Q: What does PET-OMAD-S (machine-learned potential) give for LiCdSn intermetallic [No. 194]?
A: The shear modulus (VRH average) is 14.27 GPa, the VRH Young's modulus is 39.22 GPa, the c11 is 83.51 GPa, the c12 is 56.84 GPa, the c13 is 27.00 GPa and the c33 is 83.85 GPa.

Task: estimate the SevenNet-l3i5 (machine-learned potential) result for ordered GdSe0.5Te0.5 [No. 166].
Answer: shear modulus (VRH average) 21.94 GPa, VRH Young's modulus 58.63 GPa, polycrystalline Poisson's ratio ν (Hill average) 0.336, v_L (polycrystal) 3.371 km/s, speed of sound (shear waves, polycrystal) 1.674 km/s and θ_D^el 185.0 K

Task: estimate the PET-OMAD-S (machine-learned potential) result for PtInAl intermetallic [No. 216].
Answer: shear modulus (VRH average) 27.68 GPa, VRH Young's modulus 76.77 GPa, c11 150.2 GPa, c12 94.29 GPa, c44 27.51 GPa and polycrystalline Poisson's ratio ν (Hill average) 0.387

Q: What does PET-OMat-S (machine-learned potential) give for ordered AlP0.25As0.5Sb0.25 [No. 25]?
A: The shear modulus (VRH average) is 37.96 GPa, the VRH Young's modulus is 95.28 GPa, the polycrystalline Poisson's ratio ν (Hill average) is 0.255, the empirically estimated Vickers hardness is 5.732 GPa, the v_L (polycrystal) is 5.739 km/s and the speed of sound (shear waves, polycrystal) is 3.291 km/s.

Task: estimate the PET-OMat-S (machine-learned potential) result for HfMnP (hafnium manganese phosphide) [No. 129].
Answer: shear modulus (VRH average) 118.4 GPa, VRH Young's modulus 295.2 GPa, c11 315.5 GPa, c12 172.8 GPa, c13 104.1 GPa and c33 354.9 GPa

Task: estimate the PET-OMat-S (machine-learned potential) result for Zr2Nb2WC5 (zirconium niobium tungsten carbide) [No. 166].
Answer: shear modulus (VRH average) 162.6 GPa, VRH Young's modulus 404.5 GPa, c11 468.0 GPa, c12 150.5 GPa, c13 170.7 GPa and c33 448.2 GPa

Q: What does SevenNet-0 (machine-learned potential) give for TaTi3C4 (tantalum titanium carbide) [No. 221]?
A: The shear modulus (VRH average) is 142.5 GPa, the VRH Young's modulus is 363.8 GPa, the c11 is 542.5 GPa, the c12 is 135.6 GPa, the c44 is 111.9 GPa and the polycrystalline Poisson's ratio ν (Hill average) is 0.276.

Task: estimate the PET-OMAD-S+D3(BJ) (machine-learned potential) result for ordered In0.75Al0.25N [No. 25].
Answer: shear modulus (VRH average) 60.48 GPa, VRH Young's modulus 160.3 GPa, polycrystalline Poisson's ratio ν (Hill average) 0.325, empirically estimated Vickers hardness 9.132 GPa, v_L (polycrystal) 6.031 km/s and speed of sound (shear waves, polycrystal) 3.070 km/s

Task: estimate the PET-OMat-S (machine-learned potential) result for Mg4CdZnO6 (magnesium cadmium zinc oxide) [No. 164].
Answer: shear modulus (VRH average) 74.24 GPa, VRH Young's modulus 190.1 GPa, c11 261.3 GPa, c12 91.09 GPa, c13 75.34 GPa and c33 290.9 GPa

Task: estimate the MACE-MPA-0 (machine-learned potential) result for Sr2SbPO6 [No. 225].
Answer: shear modulus (VRH average) 34.31 GPa, VRH Young's modulus 94.67 GPa, c11 195.5 GPa, c12 98.85 GPa and c44 27.19 GPa

Q: What does MACE-MPA-0 (machine-learned potential) give for TiCu intermetallic [No. 51] (remark: doubtful: the cell is unstable against strain in DFT)?
A: The shear modulus (VRH average) is 29.81 GPa, the VRH Young's modulus is 82.62 GPa, the polycrystalline Poisson's ratio ν (Hill average) is 0.386, the v_L (polycrystal) is 4.999 km/s, the speed of sound (shear waves, polycrystal) is 2.155 km/s and the θ_D^el is 297.9 K.
Experiment gives Cu0.5Ti0.5 (alloy, amorphous) a Debye temperature of 326 K (calorimetric, melt-spun ribbon, from low-temperature T^3 term, pulse calorimetry). Experiment gives TiCu (amorphous) a Poisson's ratio of 0.36 (293 K). Experiment gives TiCu (amorphous) a Young's modulus of 100 GPa.

Task: estimate the LDA result for ordered Sn0.5Ge0.5 [No. 186].
Answer: shear modulus (VRH average) 35.86 GPa, VRH Young's modulus 88.61 GPa, c11 107.6 GPa, c12 31.80 GPa, c13 24.59 GPa and c33 125.6 GPa

Q: What does MACE-MPA-0 (machine-learned potential) give for Hf2VN3 (hafnium vanadium nitride) [No. 164]?
A: The shear modulus (VRH average) is 124.0 GPa, the VRH Young's modulus is 321.7 GPa, the c11 is 422.4 GPa, the c12 is 176.1 GPa, the c13 is 192.1 GPa and the c33 is 412.3 GPa.

Task: estimate the PET-OMat-S (machine-learned potential) result for TiNbCo4Al2 intermetallic [No. 115].
Answer: shear modulus (VRH average) 33.59 GPa, VRH Young's modulus 94.73 GPa, c11 207.4 GPa, c12 203.0 GPa, c13 128.2 GPa and c33 249.1 GPa

Task: estimate the GGA-PBEsol result for MgZn5Se3Te3 [P3m1] (on the lattice of CdZn5Se3Te3).
Answer: shear modulus (VRH average) 20.92 GPa, VRH Young's modulus 55.19 GPa, c11 80.63 GPa, c12 36.87 GPa and c13 30.14 GPa

Q: What does PET-OMat-S (machine-learned potential) give for HfRuN2 (hafnium ruthenium nitride) [No. 123]?
A: The shear modulus (VRH average) is 122.6 GPa, the VRH Young's modulus is 318.2 GPa, the c11 is 416.2 GPa, the c12 is 243.5 GPa, the c13 is 117.7 GPa and the c33 is 574.1 GPa.

Task: estimate the rigid-ion Morse (force field) result for Ti2GeO6 [No. 21].
Answer: shear modulus (VRH average) 18.57 GPa and VRH Young's modulus 52.40 GPa

Task: estimate the r²SCAN result for O3-NaCoO2 [R-3m].
Answer: shear modulus (VRH average) 104.6 GPa, VRH Young's modulus 257.4 GPa, c11 364.4 GPa, c12 91.00 GPa and c13 76.55 GPa

Task: estimate the SevenNet-l3i5 (machine-learned potential) result for ordered NiGe0.25Si0.75 [No. 6].
Answer: shear modulus (VRH average) 50.57 GPa and VRH Young's modulus 138.3 GPa

Task: estimate the SevenNet-0 (machine-learned potential) result for NiAg4 intermetallic [No. 12].
Answer: shear modulus (VRH average) 15.27 GPa, VRH Young's modulus 43.49 GPa, c11 113.7 GPa, c12 85.18 GPa, c13 90.89 GPa and c33 100.6 GPa

Task: estimate the MACE-MPA-0 (machine-learned potential) result for indium orthophosphate (InPO4) [No. 65].
Answer: shear modulus (VRH average) 102.4 GPa, VRH Young's modulus 261.1 GPa, polycrystalline Poisson's ratio ν (Hill average) 0.274, v_L (polycrystal) 7.643 km/s, speed of sound (shear waves, polycrystal) 4.262 km/s and θ_D^el 649.4 K

Q: What does PET-OMat-S (machine-learned potential) give for ordered Mg0.25Hg0.75Se0.125S0.125Te0.75 [No. 160]?
A: The shear modulus (VRH average) is 13.05 GPa, the VRH Young's modulus is 34.73 GPa, the c11 is 55.15 GPa, the c12 is 24.33 GPa, the c13 is 21.38 GPa and the c33 is 63.72 GPa.

Task: estimate the MACE-MPA-0 (machine-learned potential) result for TiSiN2O [No. 8].
Answer: shear modulus (VRH average) 56.47 GPa, VRH Young's modulus 142.0 GPa, polycrystalline Poisson's ratio ν (Hill average) 0.257, v_L (polycrystal) 7.563 km/s, speed of sound (shear waves, polycrystal) 4.325 km/s and θ_D^el 605.5 K

Q: What does PET-MAD-S 1.6 (machine-learned potential) give for ZrGe [Fm-3m]?
A: The shear modulus (VRH average) is 33.39 GPa, the VRH Young's modulus is 91.37 GPa, the c11 is 268.9 GPa, the c12 is 38.99 GPa, the c44 is 9.54 GPa and the polycrystalline Poisson's ratio ν (Hill average) is 0.368.

Q: What does EAM (force field) give for PtNiCu intermetallic [No. 156]?
A: The shear modulus (VRH average) is 51.23 GPa, the VRH Young's modulus is 139.3 GPa, the c11 is 259.5 GPa, the c12 is 139.7 GPa, the c13 is 109.5 GPa and the c33 is 251.1 GPa.

Task: estimate the PET-OMat-S (machine-learned potential) result for TiPdTe2S2 [No. 10].
Answer: shear modulus (VRH average) 19.85 GPa, VRH Young's modulus 49.59 GPa, polycrystalline Poisson's ratio ν (Hill average) 0.249, v_L (polycrystal) 3.237 km/s, speed of sound (shear waves, polycrystal) 1.871 km/s and θ_D^el 217.1 K

Q: What does GGA-PBEsol give for wurtzite cadmium(II) telluride [No. 186]?
A: The shear modulus (VRH average) is 13.80 GPa, the VRH Young's modulus is 37.30 GPa, the c11 is 61.07 GPa, the c12 is 35.04 GPa and the c13 is 28.22 GPa.
Experimentally, CdTe (F-43m) has a shear modulus of 13.9 GPa (polycrystal) and a Young's modulus of 36.5 GPa (polycrystal, 298 K, hot-pressed Irtran).

Task: estimate the SevenNet-l3i5 (machine-learned potential) result for B2 AlNi [No. 221].
Answer: shear modulus (VRH average) 45.23 GPa, VRH Young's modulus 124.2 GPa, polycrystalline Poisson's ratio ν (Hill average) 0.373, v_L (polycrystal) 6.139 km/s, speed of sound (shear waves, polycrystal) 2.765 km/s and θ_D^el 405.3 K
Measurements on it find a shear modulus of 70 GPa (single crystal, aggregate average of measured single-crystal constants), a Young's modulus of 206 GPa (B2) and a Poisson's ratio of 0.313 (298 K).

Task: estimate the rigid-ion Morse (force field) result for Ba2SrZr3O9 (barium strontium zirconium oxide) [No. 123].
Answer: shear modulus (VRH average) 102.5 GPa, VRH Young's modulus 258.5 GPa, polycrystalline Poisson's ratio ν (Hill average) 0.262, v_L (polycrystal) 7.336 km/s, speed of sound (shear waves, polycrystal) 4.169 km/s and θ_D^el 563.9 K

Task: estimate the GGA-PBEsol result for ordered CuIn0.5Ga0.5O2 [No. 164].
Answer: shear modulus (VRH average) 43.65 GPa, VRH Young's modulus 119.1 GPa, c11 188.4 GPa, c12 86.46 GPa and c33 414.2 GPa

Task: estimate the GGA-PBE result for indium monoantimonide (InSb) (remark: doubtful).
Answer: shear modulus (VRH average) 18.49 GPa, VRH Young's modulus 47.47 GPa, c11 53.20 GPa, c12 28.36 GPa, c44 24.14 GPa and polycrystalline Poisson's ratio ν (Hill average) 0.284
In the lab, InSb (F-43m) shows a shear modulus of 22.1 GPa (isotropic average of measured elastic constants), a Young's modulus of 61.9 GPa (zincblende, isotropic polycrystal average), a C11 of 67.2 GPa (zincblende, 298 K), a C12 of 36.65 GPa (zincblende, single crystal, 298 K), a C44 of 30.2 GPa (single crystal, 300 K) and a Poisson's ratio of 0.27 (sphalerite).

Q: What does PET-OMAD-S (machine-learned potential) give for KAu3NI [P3m1]?
A: The shear modulus (VRH average) is 7.86 GPa, the VRH Young's modulus is 21.14 GPa, the c11 is 52.85 GPa, the c12 is 41.08 GPa, the c13 is 11.69 GPa and the c33 is 18.14 GPa.